formula & symmetry & system & theory & remark & electron affinity [eV] & observed \\
\hline
Ge$_{2}$TeSe & Pmc2$_{1}$, no. 26 & sheet, layer count 2 & PBE0@PBE & doubtful: the cells may differ in a second way, such as a distortion that only some of them made, so their differences needn't come from the stated change & 3.22 & - \\
3R-MoSe$_{2}$ & - & sheet, layer count 2 & rVV10 & doubtful & 4.13 & - \\
rutile HfO$_{2}$ & - & (001) slab, 8.0 Å slab & vdW-DF-C09 & - & 1.82 & HfO2 (phase not stated): electron affinity = 2.5 eV \\
Ga$_{2}$AlP$_{3}$ & I$\bar{4}$m2, no. 119 & (100) slab, 7.7 Å slab & PBEsol & - & 4.32 & - \\
GeSSe & P3m1 & sheet, 2 layers & HSE06 & doubtful: the step to a band edge, which was taken from another method's bands, may not hold here & 5.36 & - \\
zinc-blende AlSb & - & (110) slab, 17.6 Å slab & RPBE & - & 3.97 & electron affinity = 3.65 eV (single crystal, (110) face, photoelectric threshold minus gap) \\
CdHg$_{2}$Te$_{3}$ & Imm2, no. 44 & (010) slab, 20.7 Å slab & HSE06+D3(BJ) & - & 4.43 & - \\
AuBr$_{3}$Cs perovskite & No. 139 & (100) facet, 4.0 Å slab & revTPSS & - & 5.09 & - \\
CuAl$_{2}$SiN$_{4}$ & P$\bar{6}$m2, no. 187 & (11$\bar{2}$0) slab, 6.3 Å slab & PBE & - & 4.76 & - \\
MoW$_{3}$S$_{4}$Se$_{4}$ & - & sheet & HSE06@PBE & doubtful & 3.76 & - \\
AlN & F$\bar{4}$3m, no. 216 & (110) slab, 9.3 Å slab & PBE & - & 3.08 & AlN (wurtzite, P63mc): electron affinity = 1.9 eV (298 K) \\
ScAlO$_{3}$ & C2/m, no. 12 & (001) slab, 6.4 Å slab & PBE & - & 2.37 & - \\
MgZnO$_{2}$ & R3m, no. 160 & (11$\bar{2}$0) slab, 8.2 Å slab & PBE & - & 3.64 & - \\
HfSnO$_{4}$ & Cmmm, no. 65 & (100) slab, 10.2 Å slab & PBEsol & - & 6.14 & - \\
Pb$_{2}$TeS & R$\bar{3}$m, no. 166 & (11$\bar{2}$0) slab, 8.7 Å slab & PBEsol & - & 3.69 & - \\
LuN & Fm$\bar{3}$m, no. 225 & (001) slab, 14.3 Å slab & HSE06 & - & 2.67 & - \\
Hf$_{2}$TiS$_{6}$ & C2/m, no. 12 & sheet, layer count 2 & PBE+D3(BJ) & - & 5.61 & - \\
Li2TaNbO6 & R-3 & (11-20) surface, 5.2 Å film & HSE06@PBE & doubtful: the cells may differ in a second way, such as a distortion that only some of them made, so their differences needn't come from the stated change & 2.29 & - \\
SnGeO4 & I-4m2 & (100) surface, 3.9 Å film & r2SCAN & - & 5.13 & - \\
In$_{3}$GaN$_{4}$ & Cm, no. 8 & (010) slab, 7.0 Å slab & PBE & - & 4.74 & - \\
GeIBr & - & sheet & PBE & - & 3.92 & - \\
GeSb$_{2}$Se$_{2}$Te$_{2}$ & R3m, no. 160 & sheet, 1-layer-thick film & PBE & doubtful & 5.14 & - \\
Sc2GaN3 & I4/mmm & (001) surface, 6.6 Å film & PBEsol & - & 2.58 & - \\
zinc-blende GaP & F$\bar{4}$3m, no. 216 & (110) slab, 13.5 Å slab & HSE06@PBE & - & 4.14 & electron affinity = 3.45 eV (single crystal, (110) face, cleaved surface, approximate preliminary value, photoemission) \\
Bi$_{2}$Sb$_{4}$Se$_{6}$Te$_{3}$ & - & sheet & PBE & - & 4.81 & - \\
orthorhombic tridymite (SiO$_{2}$) & C222$_{1}$, no. 20 & (110) slab, 4.4 Å slab & revPBE+D3(BJ) & - & 2.79 & SiO2 (phase not stated): electron affinity = 0.9 eV \\
NaCl-type SnSe & - & (001) slab, 12.0 Å slab & r2SCAN & - & 3.57 & SnSe (orthorhombic (GeS-type, Pnma)): electron affinity = 4.03 eV ((100) face, photoemission plus optical absorption) \\
Si$_{3}$H & P$\bar{3}$m1, no. 164 & sheet, 1-layer-thick film & WC & - & 3.79 & - \\
hexagonal ZnS & - & (11$\bar{2}$0) slab, 3.8 Å slab & vdW-DF2 & - & 3.60 & ZnS (zincblende, F-43m): electron affinity = 3.9 eV \\
NaAlSSe & R3m, no. 160 & (11$\bar{2}$0) slab, 16.2 Å slab & LDA & - & 3.29 & - \\
Ge2PBr & - & I substituting for Br in a sheet, 1 in 8 & HSE06@PBE & doubtful & 3.92 & - \\
Hg$_{3}$B$_{2}$O$_{6}$ & R$\bar{3}$c, no. 167 & sheet, layer count 2 & PBE+D3(BJ) & - & 3.57 & - \\